First-principles data

When ZrMo2 (Fd-3m) is measured, the bulk modulus is 200.4 GPa (C15 Laves, polycrystal, sample with 5% Mo, corrected for porosity, ultrasonic pulse-echo). C15 ZrMo2 (Fd-3m) was studied in rVV10, where its K0 equals 187 GPa.
Measurements on PbHfO3 (Pbam) find a bulk modulus of 142 GPa (orthorhombic perovskite). Within revTPSS, antiferroelectric orthorhombic PbHfO3 is found to have a K0 of 136 GPa.
When Ti (P63/mmc) is measured, the bulk modulus is 105 GPa. Within DFT-LDA, α-Ti is found to have a K0 of 127 GPa.
When Na2S (Fm-3m) is measured, the bulk modulus is 49.4 GPa (antifluorite). antifluorite Na2S was studied in revPBE+D3, where its K0 equals 32 GPa.
BaB6 (No. 221) was studied in r²SCAN+rVV10, where its K0 equals 152 GPa.
Within revPBE, pyrite-type PtSb2 (No. 205) is found to have a K0 of 99 GPa.
Experiment gives B4C (R-3m) a bulk modulus of 235 GPa (ambient, ultrasonic). rhombohedral B4C (R-3m) was studied in DFT (r2SCAN), where its K0 equals 234 GPa.
Experiment gives MgO (Fm-3m) a bulk modulus of 163 GPa (300 K, adiabatic). Within DFT (PBE), rock-salt MgO is found to have a K0 of 149 GPa.